Computed values

GGA-PBEsol gives SnNa2MgSSe3 (Cm) a K_0 of 31 GPa.

HSE gives Cd2YbSb2 (P-3m1) a mean atomic volume of 29.1 A^3/atom.

GGA-PBEsol gives MgScCu2 (P4/mmm) an electronic density of states near the Fermi level (within about 0.2 eV) of 0.557 states/eV per atom, an average Fermi velocity of 5.617 10⁵ m/s, a G_H of 39.68 GPa, an isotropic Young's modulus in the Voigt–Reuss–Hill (VRH) scheme of 102.2 GPa, an elastic stiffness constant C11 of 108.6 GPa and an elastic stiffness constant C12 of 66.66 GPa.

DFT-LDA predicts that ZnCoZr (Cmcm) (-1.6% uniaxial strain along [001]) has a mean atomic volume of 14.4 A^3/atom.

SevenNet-0 (machine-learned potential) gives Mn5S4Se (Cm) (remark: not the ground state) a lowest Γ-point phonon frequency excluding acoustic modes (imaginary reported as negative) of 56.78 cm^-1.

GFN1-xTB (tight binding) predicts that hexagonal-diamond Ge (P6_3/mmc) (+2% uniaxial strain along [1-100]) has a ΔE vs. the undeformed cell of 2.788 meV/atom and a tension-positive uniaxial stress of 1.796 GPa.

HSEsol predicts that hcp Ag (P6_3/mmc) (+2% biaxial strain in the (11-20) plane, other dimensions held) (remark: without LO-TO splitting) has a highest phonon wavenumber at q = 0 (without LO–TO splitting) of 156 cm^-1.

DFT-LDA predicts that TiGeSi2O8 (Immm) (-1.6% biaxial strain in the (001) plane) has a theoretical band gap E_g of 1.53 eV.

HISS predicts that L12 CdPt3 has a theoretical band gap E_g of 0.00 eV.

PET-MAD-S 1.6 (machine-learned potential) gives AgCl3 (R-3m) (remark: without LO-TO splitting) a highest phonon wavenumber at q = 0 (without LO–TO splitting) of 276 cm^-1.

GGA-PBEsol gives RuNb3CN3 (Pm) (remark: without LO-TO splitting) a highest phonon wavenumber at q = 0 (without LO–TO splitting) of 649 cm^-1.

r²SCAN gives Mg3N2 (P63/mmc) (-2.25% biaxial strain in the (0001) plane) (remark: without LO-TO splitting) a highest phonon wavenumber at q = 0 (without LO–TO splitting) of 708 cm^-1.

vdW-DF predicts that GaPOS3 (P1) has a mean atomic volume of 22.2 A^3/atom.

HSE predicts that TaNi2B2 (I4/mmm) (remark: doubtful: it includes the strain energy of another functional's geometry) has a heat of formation of -0.52 eV per atom.

r²SCAN predicts that Zn3CdBe4Se8 (P3m1) has a theoretical density of 4.917 g/cm³, a mean distance to the closest neighbouring atom of 2.313 Å, a lattice constant a of 3.848 Å, a lattice parameter c of 25.72 Å and a mean bond length between the Se site and its 4 nearest neighbours of 2.381 Å.

r2SCAN+rVV10 predicts that FrFeF6 (R-3m) has a heat of formation of -2.41 eV per atom.

BLYP gives GaTlCl3F3 (P1) (remark: doubtful) a hole effective mass (harmonic mean over directions) of 1.209 m0.

GGA-PBEsol gives CdMg3O4 (Cmmm) (at 10 GPa) (remark: without LO-TO splitting) a highest phonon wavenumber at q = 0 (without LO–TO splitting) of 614 cm^-1.

r²SCAN gives PdTi2Mg2 (I4/mmm) a theoretical density of 4.604 g/cm³, a mean distance to the closest neighbouring atom of 2.804 Å, a lattice constant a of 2.878 Å, a lattice parameter c of 21.84 Å and a mean bond length between the Ti site and its 13 nearest neighbours of 2.974 Å.

vdW-DF-cx predicts that Zn2Hg2CdSe5 (I-4m2) (+1% biaxial strain in the (001) plane) has a mean atomic volume of 26.3 A^3/atom.

GGA-PBEsol predicts that NaO3 (Imm2) has a mean atomic volume of 12.7 A^3/atom. Experimentally, it has a volume of 13.33 Å³/atom (diffraction).

HSE predicts that VSe2 (Pnma) (on the lattice of HfSe2) has an electronic density of states near the Fermi level (within about 0.4 eV) of 0.336 states/eV per atom, a spin polarisation of the electronic states near the Fermi level of 6.03 % and a maximum local spin moment of 2.244 Bohr magnetons.

r²SCAN gives InTi4N2S (P-6m2) a mean atomic volume of 13.3 A^3/atom.

HSE06+D3(BJ) gives C6N4 (P2_1/c) (at 0.5 GPa) a mean atomic volume of 14.8 A^3/atom.

AM05 gives BaAuNiAs2 (I-4m2) an electronic density of states near the Fermi level (within about 0.2 eV) of 0.567 states/eV per atom.

SCAN gives Zr2InAl (P4/mmm) (+0.5% biaxial strain in the (100) plane) an electronic density of states near the Fermi level (within about 0.2 eV) of 0.611 states/eV per atom, an average Fermi velocity of 4.374 10⁵ m/s, a ΔE vs. the undeformed cell of 0.700 meV/atom and an average in-plane stress (tensile positive) of 1.070 GPa.

GGA-PBEsol gives AlAu2Sr (R-3m) (on the lattice of SrPt2Al) (remark: doubtful) an ω_p ∥ c of 3.269 eV and a c-axis resistivity–mean free path product of 30.71 10⁻¹⁶ Ω m².

PET-OMat-S (machine-learned potential) predicts that TiAg2BeS4 (I-42m) (-2% uniaxial strain along [100]) has a lowest Γ-point phonon frequency excluding acoustic modes (imaginary reported as negative) of 49.55 cm^-1.

HSE predicts that Al3CuNiRu (P4mm) has an electronic density of states near the Fermi level (within about 0.2 eV) of 0.251 states/eV per atom, a G_H of 84.16 GPa, an isotropic Young's modulus in the Voigt–Reuss–Hill (VRH) scheme of 214.7 GPa, an elastic stiffness constant C11 of 267.3 GPa, an elastic stiffness constant C12 of 120.4 GPa and an elastic stiffness constant C13 of 120.3 GPa.

HSE predicts that ZnCd3STe3 (R3m) has a lowest Γ-point phonon frequency excluding acoustic modes (imaginary reported as negative) of 26.76 cm^-1.

PET-OMat-S (machine-learned potential) gives SnAu3NiAg (R3m) a heat of formation of 0.02 eV per atom.

r2SCAN+rVV10 gives ZrTaN2 (Pmc2_1) (remark: doubtful: it includes the strain energy of another functional's geometry) a heat of formation of -1.28 eV per atom.